Computed values

Task: estimate the EAM (force field) result for Zr3Ni (Pm-3n).
Answer: volume 19.8 Å³ per atom

Q: What does r2SCAN+SOC give for HfTiW2Si4 (Pmmm)?
A: The density of states within about 0.2 eV of the Fermi level is 0.491 states/eV per atom.

Q: What does MS-PBEl give for Nb3TaMo4 (P4/mmm, No. 123) (remark: doubtful: it includes the strain energy of another functional's geometry)?
A: The formation energy is -0.15 eV per atom.

Task: estimate the DFT (LDA) result for In2AlGa5P6Bi2 (Pm, No. 6) (remark: doubtful: it includes the strain energy of another functional's geometry).
Answer: formation energy -0.16 eV per atom

Task: estimate the MACE-MPA-0 (machine-learned potential) result for Ba2ZnBi2 (Ibam, No. 72) (+1.2% uniaxial strain along [010]).
Answer: volume 38.9 Å³ per atom
As measured, unstrained Ba2ZnBi2 (Ibam) has a volume of 36.96 Å³/atom (200 K, diffraction).

Task: estimate the r2SCAN+rVV10 result for Sr2ZrPbO6 (P21/c, No. 14) (remark: doubtful: it includes the strain energy of another functional's geometry).
Answer: formation energy -2.88 eV per atom

Task: estimate the r2SCAN+SOC result for MgCdSSe (R3m, No. 160).
Answer: volume 25.7 Å³ per atom

Task: estimate the SevenNet-l3i5 (machine-learned potential) result for PdNiSn4 (P4/mmm, No. 123) (remark: without LO-TO splitting).
Answer: highest zone-center phonon frequency 123 cm⁻¹

Task: estimate the PET-OMAD-S+D3(BJ) (machine-learned potential) result for C16H30Si2 (P-1, No. 2) (at 2 GPa).
Answer: volume 7.5 Å³ per atom
In the lab, C16H30Si2 (P-1) at ambient pressure shows a volume of 9.78 Å³/atom (178 K, diffraction).

Q: What does DFT-r2SCAN give for FeAgO4 (I-4, No. 82) (+0.8% biaxial strain in the (100) plane)?
A: The density of states within about 0.2 eV of the Fermi level is 0.356 states/eV per atom, the spin polarisation near the Fermi level is 63.15 % and the largest spin moment on one atom is 1.102 μB.

Q: What does r2SCAN+D3(BJ)-ATM give for C14H4O12 (P-1, No. 2)?
A: The calculated smallest direct gap is 2.208 eV.

Task: estimate the DFT-HSE06 result for LiMgPtBi (F-43m, No. 216) (on the lattice of LiMgPtSb).
Answer: Poisson's ratio (Hill average) 0.378, longitudinal speed of sound in a polycrystal 3.838 km/s, transverse speed of sound in a polycrystal 1.702 km/s and elastic Debye temperature 222.9 K